{"formula": "ZnSb2", "sg": "P43212, #96", "xc": "HSE06", "computed minimum direct energy gap [eV]": 0.76}
{"formula": "NaNH2", "sg": "Pmmn, #59", "xc": "HSE06", "computed minimum direct energy gap [eV]": 3.29}
{"formula": "Ag2GeS3", "sg": "Cmc21, #36", "xc": "HSE06", "computed minimum direct energy gap [eV]": 1.80, "measured": "smallest direct gap = 2.13 eV (powder, UV-vis diffuse reflectance)"}
{"formula": "K2PdH5", "sg": "I4/mmm, #139", "xc": "r2SCAN", "computed minimum direct energy gap [eV]": 1.13}
{"formula": "Rb2MoSe4", "sg": "P21/m, #11", "xc": "r2SCAN+rVV10", "computed minimum direct energy gap [eV]": 1.39}
{"formula": "CaZnPH", "sg": "P3m1", "xc": "HSE06", "computed minimum direct energy gap [eV]": 2.81, "ρ [g/cc]": 3.54, "energy above the lowest-energy combination of other phases [meV atom⁻¹]": 35}
{"formula": "Sr2TeCl2", "sg": "P-3m1", "xc": "HSE06", "computed minimum direct energy gap [eV]": 4.19}
{"formula": "AlS", "sg": "R3m, #160", "xc": "HSE06", "computed minimum direct energy gap [eV]": 3.30}
{"formula": "Tl2BrCl", "sg": "Fm-3m", "xc": "HSE06", "computed minimum direct energy gap [eV]": 2.52, "computed band gap in the presence of spin-orbit coupling [eV]": 1.93}
{"formula": "SnIF", "sg": "P3m1, #156", "xc": "r2SCAN", "computed minimum direct energy gap [eV]": 2.50}
{"formula": "Cs3TlF4", "sg": "Pm-3m, #221", "xc": "HSE06", "computed minimum direct energy gap [eV]": 5.99, "ρ [g/cc]": 5.28, "energy above the lowest-energy combination of other phases [meV atom⁻¹]": 29}
{"formula": "Bi2SnS4", "sg": "R-3m, #166", "xc": "HSE06", "computed minimum direct energy gap [eV]": 1.12}
{"formula": "Rb2KScBr6", "sg": "Fm-3m", "xc": "HSE06", "computed minimum direct energy gap [eV]": 4.69}
{"formula": "Cs2PbGeI6", "sg": "R-3, #148", "xc": "HSE06", "computed minimum direct energy gap [eV]": 1.49}
{"formula": "Rb2PtH6", "sg": "Fm-3m, #225", "xc": "HSE06", "computed minimum direct energy gap [eV]": 5.08}
{"formula": "wurtzite CdS", "xc": "HSE06+D3", "computed minimum direct energy gap [eV]": 2.28, "ρ [g/cc]": 4.89, "energy above the lowest-energy combination of other phases [meV atom⁻¹]": -379, "measured": "band gap = 2.42 eV (bulk), density = 4.82 g/cm³ (hexagonal, 298 K)"}
{"formula": "RaPdO2", "sg": "Cmcm", "xc": "HSE06", "computed minimum direct energy gap [eV]": 3.50}
{"formula": "Sr2HfZrO6", "sg": "P21/c", "xc": "HSE06", "computed minimum direct energy gap [eV]": 5.54, "ρ [g/cc]": 6.55}
{"formula": "Na2MgTiS4", "sg": "I-4, #82", "xc": "HSE06", "computed minimum direct energy gap [eV]": 3.65}
{"formula": "Sb4Br3", "sg": "P-1, #2", "xc": "r2SCAN+D4", "computed minimum direct energy gap [eV]": 1.26}
{"formula": "TlBH4", "sg": "Cmcm", "xc": "HSE06", "computed minimum direct energy gap [eV]": 4.29}
{"formula": "NdNbO4", "sg": "C2/c", "xc": "HSE06", "remark": "4f levels left out", "computed minimum direct energy gap [eV]": 5.36}
{"formula": "TlPbF3", "sg": "R3c, #161", "xc": "HSE06", "computed minimum direct energy gap [eV]": 4.89}
{"formula": "Zn2GeSe4", "sg": "I-42m, #121", "xc": "HSE06", "computed minimum direct energy gap [eV]": 2.55}